crystal  symmetry  case  theory  remark  highest optical phonon frequency at Γ [cm-1]  experiment
ordered Mg₀.₂₅Cd₀.₇₅Se₀.₂₅Te₀.₇₅  P3m1, #156  +0.75% uniaxial strain along [11-20]  PET-MAD-S 1.6 (machine-learned potential)  without LO-TO splitting  268  -
CuRhPt₄Al₆  I4/mmm, #139  -  PET-OMat-S (machine-learned potential)  without LO-TO splitting  333  -
HfZrSi  P4/nmm, #129  on the lattice of HfTiSi  N12  without LO-TO splitting  412  -
scheelite scandium vanadate  -  -  HISS  without LO-TO splitting  900  highest zone-centre phonon 826.1 cm⁻¹ (powder, Raman)
TiFeNiAl  F4̄3m, #216  +4.5% biaxial strain in the (001) plane, other dimensions held  PBEsol  without LO-TO splitting  321  -
AgCuCo₂O₄  P6̄m2, #187  on the lattice of AgCuFe2O4  r²SCAN  doubtful: it relaxed to a cell whose proportions differ from the given one's by over 8%; without LO-TO splitting  633  -
VTiSiC₃  P3m1, #156  at 3 GPa  PET-OMat-S (machine-learned potential)  without LO-TO splitting  780  -
TaSi  P2₁3, #198  -  PET-OMAD-S (machine-learned potential)  without LO-TO splitting  416  -